Relaxed structures from a DFT study of Rh on Li's site in LiNbO3 (R3c)

They can include metastable forms and reference structures, such as a clean host or a free molecule. Learned potentials proposed many of the starting structures, and made any amorphous part.

A periodic cell (Li15Nb16O48Rh, charge -2), relaxed in DD-RSH-CAM with forces of up to 0.16 eV/Å left:
80
Lattice="-5.1376 -8.8986 0 -10.2753 0 0 -5.1376 -2.9662 -9.2559" pbc="T T T"
Li -15.517 -11.832 -9.185
Li -12.789 -7.498 -9.234
Li -17.88 -7.376 -9.246
Nb -18.217 -10.406 -8.694
Nb -12.832 -10.419 -8.503
Nb -10.285 -5.995 -8.548
Nb -15.396 -5.872 -8.521
O -14.517 -10.592 -7.669
O -11.922 -6.191 -7.679
O -6.741 -6.127 -7.659
O -9.731 -4.421 -7.7
O -11.886 -2.702 -7.674
O -12.242 -8.885 -7.623
O -17.419 -8.797 -7.638
O -14.415 -7.207 -7.65
O -9.297 -7.21 -7.578
O -14.761 -4.407 -7.602
O -6.779 -2.773 -7.509
O -9.311 -10.497 -7.416
Li -15.449 -8.916 -6.971
Li -7.806 -4.461 -6.9
Li -12.81 -4.416 -6.944
Li -10.304 -8.864 -6.845
Nb -7.65 -7.532 -6.287
Nb -10.351 -2.903 -6.278
Nb -12.86 -7.414 -6.223
Nb -5.139 -2.933 -6.208
O -13.438 -5.884 -5.365
O -8.284 -5.887 -5.356
O -11.335 -4.234 -5.387
O -8.718 -3.221 -5.389
O -16.022 -10.318 -5.306
O -10.906 -10.342 -5.287
O -13.845 -8.708 -5.343
O -8.707 -8.7 -5.298
O -16.351 -7.67 -5.324
O -11.223 -7.642 -5.335
O -6.13 -4.256 -5.317
O -13.812 -3.199 -5.284
Li -10.298 -5.911 -4.659
Li -7.763 -1.532 -4.705
Li -17.936 -10.364 -4.599
Li -15.393 -5.922 -4.616
Nb -7.725 -4.566 -3.993
Nb -10.248 -8.897 -3.894
Nb -12.834 -4.424 -3.922
Nb -15.379 -8.847 -3.825
O -14.668 -7.212 -3.26
O -11.808 -5.736 -3.083
O -7.083 -2.95 -3.079
O -9.226 -1.316 -3.089
O -11.871 -9.128 -3.043
O -6.759 -9.081 -3.006
O -9.645 -7.387 -3.006
O -6.674 -5.738 -3.04
O -9.323 -4.685 -3.044
O -4.155 -4.662 -3.01
O -12.209 -2.909 -3.041
O -4.106 -1.299 -3.007
Li -12.696 -7.407 -2.452
Li -7.712 -7.367 -2.293
Li -5.115 -3.079 -2.299
Li -10.304 -2.985 -2.306
Nb -7.629 -1.647 -1.71
Nb -5.014 -6.031 -1.61
Nb -10.294 -5.911 -1.564
Nb -2.586 -1.489 -1.569
O -13.235 -8.93 -0.764
O -6.453 -7.109 -0.762
O -6.047 -1.812 -0.785
O -8.354 -8.905 -0.662
Rh -15.167 -8.354 -0.723
O -11.297 -7.196 -0.738
O -13.604 -5.923 -0.709
O -5.688 -4.487 -0.657
O -10.887 -4.372 -0.718
O -8.708 -2.784 -0.732
O -3.543 -2.795 -0.691
O -11.221 -1.753 -0.741
O -8.73 -6.119 -0.648

A periodic cell (Li15Nb16O48Rh), relaxed in DD-RSH-CAM:
80
Lattice="-5.1376 -8.8986 0 -10.2753 0 0 -5.1376 -2.9662 -9.2559" pbc="T T T"
Li -12.879 -7.429 -9.254
Rh -5.169 -3.094 -9.018
Nb -17.941 -10.363 -8.597
Nb -12.797 -10.402 -8.593
Nb -10.266 -5.942 -8.551
Nb -15.35 -5.81 -8.478
O -9.38 -10.656 -7.713
O -14.441 -10.649 -7.691
O -12.189 -8.951 -7.656
O -17.385 -8.881 -7.667
O -14.343 -7.266 -7.686
O -9.236 -7.215 -7.68
O -6.718 -6.153 -7.663
O -9.677 -4.419 -7.666
O -6.727 -2.911 -7.67
O -11.853 -2.764 -7.672
O -11.866 -6.202 -7.649
O -14.615 -4.725 -7.182
Li -15.367 -8.89 -7.019
Li -10.271 -8.912 -6.933
Li -12.699 -4.49 -6.905
Li -7.742 -4.484 -6.949
Nb -10.264 -2.933 -6.255
Nb -12.882 -7.425 -6.246
Nb -7.692 -7.403 -6.231
Nb -5.088 -3.016 -6.196
O -16.026 -10.335 -5.374
O -13.86 -8.738 -5.356
O -8.698 -8.7 -5.364
O -11.213 -7.705 -5.368
O -16.356 -7.633 -5.351
O -8.331 -5.885 -5.367
O -11.3 -4.243 -5.373
O -10.866 -10.386 -5.342
O -13.388 -5.968 -5.267
O -6.172 -4.232 -5.303
O -8.667 -3.188 -5.344
O -13.765 -3.138 -5.267
Li -12.826 -10.387 -4.682
Li -7.696 -10.332 -4.667
Li -10.298 -5.954 -4.678
Li -15.404 -5.909 -4.703
Nb -15.394 -8.894 -3.913
Nb -10.295 -8.878 -3.937
Nb -12.805 -4.42 -3.91
Nb -7.724 -4.438 -3.928
O -6.755 -9.133 -3.059
O -6.698 -5.716 -3.097
O -4.184 -4.656 -3.062
O -11.899 -9.141 -3.025
O -14.8 -7.375 -3.041
O -9.671 -7.393 -3.045
O -11.838 -5.741 -3.025
O -9.343 -4.693 -3.012
O -12.183 -2.941 -2.998
O -7.116 -2.928 -3.018
O -9.274 -1.298 -3.033
O -4.11 -1.286 -3.039
Li -12.847 -7.382 -2.395
Li -7.692 -7.389 -2.378
Li -5.134 -2.948 -2.372
Li -10.264 -2.958 -2.286
Nb -5.138 -5.864 -1.655
Nb -10.295 -5.886 -1.59
Nb -7.699 -1.51 -1.613
Nb -2.603 -1.463 -1.646
O -6.328 -7.01 -0.852
O -8.335 -8.861 -0.757
O -5.729 -4.335 -0.762
O -13.54 -8.917 -0.708
O -11.356 -7.242 -0.738
O -13.84 -6.175 -0.71
O -8.738 -6.176 -0.655
O -10.901 -4.426 -0.697
O -8.715 -2.791 -0.703
O -3.559 -2.753 -0.729
O -11.205 -1.723 -0.721
O -6.098 -1.681 -0.709
Li -10.255 -8.879 -0.021
Li -12.811 -4.397 -0.004
